DFT results

Pt3Se4Te2 (P-3m1) by rVV10 -> volume 23.5 Å³/atom
trigonal Mg3Hg3S4Se2 (P3m1) by B3PW91 -> volume 25.7 Å³/atom
Fr2Ga2As2O (C2/m) by r2SCAN -> volume 27.8 Å³/atom
monoclinic Mg2CuAgAl2 (C2/m) by PBEsol -> volume 16.7 Å³/atom
tetragonal RhPdZnAl (P4mm), 12 GPa by rSCAN -> volume 12.9 Å³/atom
tetragonal MgTi2Cr (P4/mmm) by SevenNet-0 (machine-learned potential) -> volume 17.0 Å³/atom
orthorhombic CoNiAgAl (Pmm2) by r2SCAN -> volume 13.2 Å³/atom
marshite (CuI) by LDA -> volume 25.3 Å³/atom [expt.: volume = 29.08 Å³/atom (diffraction)]
orthorhombic V2Zn5In (C222) by HSE12s -> volume 16.7 Å³/atom
monoclinic Ca2Pb3O8 (C2/m), 5 GPa by MACE-MPA-0+D3(BJ) (machine-learned potential) -> volume 14.7 Å³/atom
CaO by revTPSS -> volume 14.0 Å³/atom [expt.: volume = 13.92 Å³/atom (300 K, diffraction)]
cubic Sc4Pt4Bi3Sb (P-43m) by r2SCAN -> volume 22.5 Å³/atom
monoclinic Ca2LaSe3 (C2/m) by N12 -> volume 26.0 Å³/atom
Sr2Ni2Si5Ge (Amm2) by PBEsol -> volume 17.0 Å³/atom
monoclinic YIn5O9 (Cm) by SevenNet-0+D3(BJ) (machine-learned potential) -> volume 12.8 Å³/atom
cubic YScZn2 (Fm-3m) by PBEsol -> volume 19.9 Å³/atom
tetragonal RbMgAgTe2 (I-4m2), +1% [001] uniaxial strain by LDA -> volume 29.3 Å³/atom
Ge (P21/m) by r2SCAN -> volume 23.6 Å³/atom [expt.: Ge (Fd-3m): volume = 22.64 Å³/atom (298 K, diffraction)]
monoclinic Mg4Pt3AuGa2 (C2), biaxial ε∥ = +2%, (001) plane by r2SCAN+SOC -> volume 18.1 Å³/atom
cubic perovskite CaNbO3 (Pm-3m) by HSE06 -> volume 12.6 Å³/atom
trigonal K3Cl2Br (P-3m1) by HSE06 -> volume 33.6 Å³/atom
B4Sb3As (P-43m) by r2SCAN -> volume 17.0 Å³/atom
monoclinic Cd3In3P3Se2S (Cm) by HSE06 -> volume 26.7 Å³/atom
K4HClBr2 (P2/m), +2.25% biaxial strain in the (001) plane by PBEsol+D3 -> volume 31.1 Å³/atom